Calculated properties

[DFT-HSE06] α-PbO2-type germanium(IV) oxide: calculated energy band gap = 3.98 eV [expt.: GeO2 (rutile, P42/mnm): band gap 4.68 eV (10 K, optical absorption)]
[DFT-r2SCAN] Cs3FeO3 in P21/c: calculated energy band gap = 2.19 eV
[DFT-HSE06] CoMn2O4 in I41/amd: calculated energy band gap = 1.74 eV
[r²SCANh] Li4SnSe4 in Pmn21, without spin polarization: calculated energy band gap = 2.82 eV
[DFT-r2SCAN] Li8RhO6 in R-3: calculated energy band gap = 0.25 eV
[DFT-r2SCAN] CaCdW2O8 in I-4: calculated energy band gap = 3.67 eV
[DFT-HSE06] Ag2ZnGeTe4 in I-4: calculated energy band gap = 0.90 eV
[DFT-HSE06] AlPSe2S2 in P222: calculated energy band gap = 2.50 eV
[r²SCAN+D4] Ta2Te3 in C2/m: calculated energy band gap = 0.00 eV
[DFT-HSE06] MgZn4S5 in P3m1: calculated energy band gap = 3.45 eV
[DFT-HSE06] spinel zinc iron oxide in Fd-3m: calculated energy band gap = 3.28 eV [expt.: band gap 1.9 eV (approximate value)]
[DFT-HSE06] AlAsO4 (aluminum orthoarsenate) in P3121: calculated energy band gap = 6.28 eV
[DFT-r2SCAN] Ba5Ag6 in Cmmm: calculated energy band gap = 0.00 eV
[DFT-HSE06] Li2Ba2ThS5 in C2/m: calculated energy band gap = 2.67 eV
[r²SCANh] AgIn3As2Te2 in Fmm2: calculated energy band gap = 0.66 eV
[HSE06+D3] Cu3PS4 in Pmn21: calculated energy band gap = 2.49 eV
[DD-r²SCANH with spin-orbit coupling] Mg2GaPN4 in Pmn21: calculated energy band gap = 4.93 eV
[r²SCAN0] double perovskite Ba2LuSbO6: calculated energy band gap = 6.99 eV
[DFT-HSE06] LiIn5S8 in F-43m: calculated energy band gap = 1.64 eV
[DFT-HSE06] Ag2HgGeSe4 in I-4: calculated energy band gap = 0.82 eV
[r²SCAN+rVV10] zinc-blende AlAs in F-43m: calculated energy band gap = 1.75 eV [expt.: band gap 2.16 eV]
[DFT-HSE06] Rb2Sc2In2O7 in P-31m: calculated energy band gap = 4.21 eV
[r²SCANh] Nb3O in R-3c: calculated energy band gap = 0.00 eV
[DD-r²SCANH with spin-orbit coupling] Mg3ZnSe4 in P-43m: calculated energy band gap = 3.92 eV
[DFT-HSE06] RbPbIO6 in P6322: calculated energy band gap = 3.16 eV
[DFT-HSE06] Na2UTeO7 in Imma: calculated energy band gap = 3.53 eV
[r²SCAN+rVV10] NaCl-type strontium monoselenide: calculated energy band gap = 2.59 eV [expt.: band gap 3.81 eV (NaCl type, single crystal, 2 K, indirect, X conduction band to Γ valence band)]
[DFT-HSE06] MnPdO4 in Cmmm: calculated energy band gap = 0.95 eV
[GW (G0W0 from r²SCAN)] Ba2Sc2O5 in Pbam, start: r²SCAN: calculated energy band gap = 4.59 eV
[DFT-HSE06] As16S17 in P1: calculated energy band gap = 2.53 eV
[DFT-HSE06] LaSeF in P63/mmc: calculated energy band gap = 2.63 eV [expt.: band gap 2.81 eV (powder, diffuse reflectance)]
[DFT-HSE06] GaCr4Te8 in F-43m: calculated energy band gap = 0.00 eV